DFT results

Cs2InBiCl6 [P4/mmm] / MACE-MPA-0 (machine-learned potential) / energy of formation: -1.50 eV/atom
Ge2Sn2S3Se [Pm], at 2 GPa / PBEsol / longest distance from S to its first shell of neighbours: 2.999 Å / change in volume: -4.022 %
stannite-type Cu2ZnSnSe4 / PBE / lattice constant a: 5.763 Å / lattice constant c: 11.52 Å / density: 5.440 g/cm³ / mean distance to the nearest neighbour: 2.464 Å / shortest distance from Zn to its first shell of neighbours: 2.506 Å / longest distance from Zn to its first shell of neighbours: 2.506 Å; vs observed: a = 5.696, c = 11.385 Å, density = 5.67 g/cm³ (stannite, 298 K)
FeB-type TiSi [Pnma], under uniaxial strain of +0.8% in the [001] direction / MACE-MPA-0 (machine-learned potential) / energy relative to the unstrained cell: 0.679 meV/atom / uniaxial stress, positive in tension: 1.856 GPa
Cu2Co3Ni3 [P-4m2] / PET-OMat-S (machine-learned potential) / lowest optical phonon at the zone centre (negative if imaginary): 138.0 cm⁻¹
TiMo3CN3 [P3m1] / LAK (remark: doubtful: it includes the strain energy of another functional's geometry) / energy of formation: -0.66 eV/atom
ordered Ta1.5Nb0.5O5 [Amm2], under uniaxial strain of +1.5% in the [100] direction / CHGNet 0.3.0 (machine-learned potential) / energy relative to the unstrained cell: 1.780 meV/atom / uniaxial stress, positive in tension: 2.360 GPa
PdNiGe2 [P2_1/m], -1% isotropic strain within the (001) plane / PBE / volume: 15.1 Å³/atom
RbLiBi2O4 [C2] / PBE / density: 5.702 g/cm³ / mean distance to the nearest neighbour: 2.176 Å / lattice constant a: 7.396 Å / lattice constant b: 10.04 Å / lattice constant c: 5.823 Å / β of the conventional cell: 129.3 °
antifluorite Rb2Se, +0.8% isotropic strain within the (110) plane / PET-MAD-S 1.6 (machine-learned potential) / volume: 43.6 Å³/atom; vs observed: unstrained Rb2Se (Fm-3m): volume = 42.97 Å³/atom (diffraction)
Mg2PI [P3m1] / PBE+D3(BJ) / energy of formation: -0.68 eV/atom
Ba2OTe [P3m1], at 4.5 GPa / HSE06@PBE / computed band gap: 1.58 eV; vs observed: Ba2OTe (P4/nmm) at ambient pressure: optical gap = 3.0 eV (approximate value)
TiCo2Al [P4/mmm], -1% isotropic strain within the (001) plane / PBE / strain normal to the (001) plane: 0.839 %
HfNb4N5 [Immm], at 10 GPa / PBEsol / density of states within about 0.2 eV of the Fermi level: 0.336 states/eV per atom
GaAl4As5 [Imm2] / GFN1-xTB (tight binding) / volume: 22.1 Å³/atom
MgScB4 [Pmmm] / SevenNet-0 (machine-learned potential) / bulk modulus: 137 GPa